[PBEsol] TiB2 [P6/mmm, hexagonal], on the lattice of ZrB2 (remark: doubtful): Drude plasma energy (along c) = 3.276 eV
[PET-OMAD-S (machine-learned potential)] InGa2P3 [I-4m2]: formation energy = -0.32 eV per atom
[PBE] cristobalite-type BPO4: volume = 10.9 Å³ per atom [experimental value: volume = 10.38 Å³/atom (diffraction)]
[r²SCAN] HfTiCN [P4/mmm]: resistivity times mean free path, ρλ (mean over directions) = 10.32 10⁻¹⁶ Ω m², resistivity times mean free path, ρλ (in the basal plane) = 10.57 10⁻¹⁶ Ω m², resistivity times mean free path, ρλ (along c) = 9.857 10⁻¹⁶ Ω m², Poisson's ratio (Hill average) = 0.199, longitudinal speed of sound in a polycrystal = 7.523 km/s, transverse speed of sound in a polycrystal = 4.613 km/s [experimental value: HfTiCN (alloy, Fm-3m): Poisson's ratio = 0.21 (sound velocity)]
[PBEsol] Mo2NP [P-6m2, hexagonal]: density of states within about 0.2 eV of the Fermi level = 0.630 states/eV per atom, mean Fermi velocity = 4.025 10⁵ m/s, Drude plasma energy (mean over directions) = 5.225 eV, Drude plasma energy (in the basal plane) = 4.577 eV, Drude plasma energy (along c) = 6.324 eV, resistivity times mean free path, ρλ (mean over directions) = 8.318 10⁻¹⁶ Ω m²
[PBEsol] NbVB [P3m1]: density of states within about 0.2 eV of the Fermi level = 0.753 states/eV per atom, mean Fermi velocity = 3.311 10⁵ m/s, Drude plasma energy (mean over directions) = 4.478 eV, Drude plasma energy (in the basal plane) = 4.905 eV, Drude plasma energy (along c) = 3.469 eV, resistivity times mean free path, ρλ (mean over directions) = 9.038 10⁻¹⁶ Ω m²
[rSCAN] La6AlInN2 [Fm-3m]: density of states within about 0.4 eV of the Fermi level = 0.491 states/eV per atom
[PBEsol] ordered Ga0.5Al0.5N [P4/mmm, tetragonal], at 20 GPa (remark: without LO-TO splitting): highest zone-center phonon frequency = 713 cm⁻¹
[r²SCAN] half-Heusler HfPdSn: volume = 21.1 Å³ per atom [experimental value: volume = 20.83 Å³/atom (diffraction)]
[HSE06@PBE] ordered Mg0.5Zn0.5Se [R-3m, rhombohedral]: calculated smallest direct gap = 1.522 eV
[PBEsol] ordered In0.5Ga0.5N [P3m1, trigonal]: lowest optical phonon at the zone centre (negative if imaginary) = 105.8 cm⁻¹, mean lattice thermal conductivity at 300 K = 74.81 W/(m K), lattice thermal conductivity across the c axis at 300 K = 79.97 W/(m K), lattice thermal conductivity along the c axis at 300 K = 64.48 W/(m K), mean lattice thermal conductivity at 300 K with a single isotope of each element = 78.36 W/(m K)
[PBEsol] ZnO, -0.8% biaxial strain in the (0001) plane: volume = 11.8 Å³ per atom [experimental value: unstrained ZnO (P63mc): volume = 11.90 Å³/atom (293 K, diffraction)]
[PBEsol] ScGaAlN3 [P3m1]: formation energy = -1.17 eV per atom
[PBE] SrCa2NSb [P4/mmm, tetragonal] (remark: doubtful: the cell and its end members may not have kept one structure): energy of mixing from Ca3NSb and Sr3NSb in the Pm-3m structure = 18.58 meV/atom
[EAM (force field)] Pt2CuAg [P4/mmm, tetragonal]: volume = 14.2 Å³ per atom
[MEAM (force field)] B1 NbC, +1.6% biaxial strain in the (111) plane: lowest optical phonon at the zone centre (negative if imaginary) = 513.4 cm⁻¹